At the RPA@PBEsol level, cubic VCo2Zn in Fm-3m, no. 225 (remark: doubtful: it includes the strain energy of another functional's geometry) shows an energy of formation of -0.14 eV/atom. According to BEEF-vdW, tetragonal Ba2AlO3Cl in P4/nmm, no. 129 has a hole mass (harmonic mean over directions) of 1.569 m_e. According to PBEsol, HP3-SiS2 (+1.6% biaxial strain in the (001) plane, other dimensions held) has a calculated band gap of 3.07 eV. According to PBEsol, AuAs in P-3m1 has a density of states within about 0.2 eV of the Fermi level of 0.381 states/eV per atom, a Drude plasma energy (mean over directions) of 6.228 eV, a Drude plasma energy (in the basal plane) of 6.770 eV, a Drude plasma energy (along c) of 4.968 eV, a resistivity times mean free path, ρλ (mean over directions) of 12.07 10⁻¹⁶ Ω m² and a resistivity times mean free path, ρλ (in the basal plane) of 10.30 10⁻¹⁶ Ω m². According to PBEsol+D3, Au3Ga3SSe5 in Cm has a density of states within about 0.4 eV of the Fermi level of 0.293 states/eV per atom. At the WC level, trigonal Ca2PbSe3 in P-3m1, no. 164 shows a hole mass (harmonic mean over directions) of 0.320 m_e. At the r²SCAN level, CuO in P42/mmc (-2.4% uniaxial strain along [100]) shows a calculated band gap of 0.00 eV. At the PET-MAD-S 1.6 (machine-learned potential) level, Nb2TiC3 in Immm shows an energy of formation of -0.84 eV/atom. According to PBEsol, rhombohedral CdIn4P4Se in R3m, no. 160 has an elastic Debye temperature of 267.7 K. According to PBEsol+DMFT, rhombohedral MnCr2SnO6 in R3, no. 146 has a calculated band gap of 2.90 eV. At the r²SCAN level, Tl2HSI in P4mm shows a lowest optical phonon at the zone centre (negative if imaginary) of -49.50 cm⁻¹, a mean electronic relative permittivity of 5.786 and a long-wavelength refractive index (mean over directions) of 2.405. According to r²SCAN, tetragonal KNaZn2P2 in P4mm, no. 99 has a highest zone-centre vibration of the computed cell of 294.0 cm⁻¹. According to PBEsol+D3(BJ), KF in Fm-3m (+1.6% biaxial strain in the (111) plane) has a volume of 18.1 Å³/atom. Experiment gives unstrained KF (Fm-3m) a volume of 19.11 Å³/atom (diffraction). According to PBEsol, monoclinic Cs5F4I in C2/m, no. 12 (remark: without LO-TO splitting) has a top optical phonon of 203 cm-1. At the HSE06 level, Rb2PdCl2FBr in Amm2 shows a mean distance from Cl to its nearest neighbour of 2.308 Å. According to HSEsol, orthorhombic Hf2CoN in Cmcm, no. 63 has a density of states within about 0.2 eV of the Fermi level of 0.351 states/eV per atom.